First-principles data

## C<sub>3</sub>Mo<sub>2</sub>Ta<sub>4</sub> (space group P3m1)
LDA results
remark: doubtful: it includes the strain energy of another functional's geometry
formation energy: -0.49 eV per atom

## CaCsH<sub>4</sub>Rb (space group Cmcm)
PBEsol results
bulk modulus B: 18 GPa

## CuPbH6 (space group R-3m)
vdW-DF-cx results
density of states N(E) averaged over approximately E<sub>F</sub> ± 0.2 eV: 0.170 states/eV per atom

## Fe3Pt2Pd (space group Imma), no spin
PBEsol results
volume: 12.4 Å^3/atom

## Ni<sub>3</sub>SbSn<sub>2</sub> (space group P4/mmm)
LDA results
remark: doubtful: it includes the strain energy of another functional's geometry
formation energy: 0.04 eV per atom

## hexagonal lithium peroxide (space group P6<sub>3</sub>/mmc), -1.5% biaxial strain parallel to (10-10)
ωB97X results
calculated direct gap E<sub>g</sub>,dir: 10.24 eV
total energy per atom referenced to zero strain: 3.602 meV per atom
average in-plane stress (σ<sub>xx</sub> + σ<sub>yy</sub>)/2 (tensile > 0): -2.922 GPa
measured: unstrained LiO (P63/mmc): optical gap 3.0 eV (powder, 295 K, UV/Vis diffuse reflectance)

## Ba<sub>2</sub>O<sub>2</sub>S<sub>2</sub>Si (space group P2<sub>1</sub>/m)
r2SCAN results
m<sub>e</sub>*: 0.69 m_0

## RbNaCdTe2 (space group Cm)
BLYP results
remark: doubtful: it includes the strain energy of another functional's geometry
formation energy: -0.90 eV per atom

## CoNiCu4Al4 (space group Cm)
PET-OMat-S (machine-learned potential) results
bulk modulus B: 125 GPa

## AlGa<sub>2</sub>Te<sub>4</sub> (space group Aem2)
PBEsol results
density of states N(E) averaged over approximately E<sub>F</sub> ± 0.4 eV: 0.260 states/eV per atom
E − E(I-42m ordering): 19.81 meV per atom

## B<sub>2</sub>MoNb (space group Amm2)
AM05 results
formation energy: -0.74 eV per atom

## S<sub>3</sub>Se<sub>4</sub>Zn<sub>7</sub> (space group Imm2), +1% biaxial strain parallel to (001)
r2SCAN results
hole effective mass (harmonic mean over directions): 0.377 m_0
total energy per atom referenced to zero strain: 1.082 meV per atom
average in-plane stress (σ<sub>xx</sub> + σ<sub>yy</sub>)/2 (tensile > 0): 0.854 GPa

## Pt<sub>2</sub>Se<sub>5</sub>Te<sub>3</sub>Zr<sub>2</sub> (space group P3m1)
rev-vdW-DF2 results
volume: 24.8 Å^3/atom

## S<sub>3</sub>SiSr (space group Pm-3m)
r2SCAN results
bulk modulus B: 75 GPa

## O<sub>10</sub>P<sub>2</sub>TaV (space group P4mm), P = 4 GPa
HSE06 results
calculated band gap: 2.88 eV

## CuCoSnSe4 (space group Imma)
PBEsol results
density of states N(E) averaged over approximately E<sub>F</sub> ± 0.4 eV: 0.385 states/eV per atom